Computed values

monoclinic zinc diarsenide by HSE06 -> calculated VBM–CBM gap 0.92 eV; vs measured: band gap = 0.92 eV
calcium chromate(VI) in I41/amd, tetragonal by an optimally tuned hybrid -> calculated VBM–CBM gap 4.70 eV
Al2BeTe4 in I-4, tetragonal, start: r²SCAN by GW (G₀W₀@r2SCAN) -> calculated VBM–CBM gap 2.96 eV
Nb6Mn3O11 in P-3m1, trigonal by r2SCAN+U -> calculated VBM–CBM gap 0.59 eV
In2Ba3O6 in I4/mmm, tetragonal by G0W0 with spin-orbit coupling -> calculated VBM–CBM gap 2.48 eV; vs measured: band gap = 2.8 eV (tetragonal, powder)
Ga31NiSb24As8 in Cm, monoclinic by HSE06 -> calculated VBM–CBM gap 0.00 eV
OsZr8Hf7O32 in P1, triclinic by r2SCAN -> calculated VBM–CBM gap 0.80 eV
VTiScO4 in P4322, tetragonal by r2SCAN+U -> calculated VBM–CBM gap 1.21 eV
CoSc in Pm-3m, cubic, NM calculation by r2SCAN -> calculated VBM–CBM gap 0.00 eV; vs measured: CoSc (CsCl type, Pm-3m): band gap = 0 eV (a metal, no gap)
ζ-diniobium pentoxide by r2SCAN -> calculated VBM–CBM gap 3.05 eV; vs measured: Nb2O5 (Pbam): band gap = 3.35 eV (powder, diffuse reflectance)
anti-Ruddlesden–Popper Ca4As2O in I4/mmm, tetragonal by G0W0 with spin-orbit coupling -> calculated VBM–CBM gap 2.48 eV
TiAg8S6 in Pna21, orthorhombic by DD-RSH-CAM with r2SCAN's spin-orbit coupling -> calculated VBM–CBM gap 1.60 eV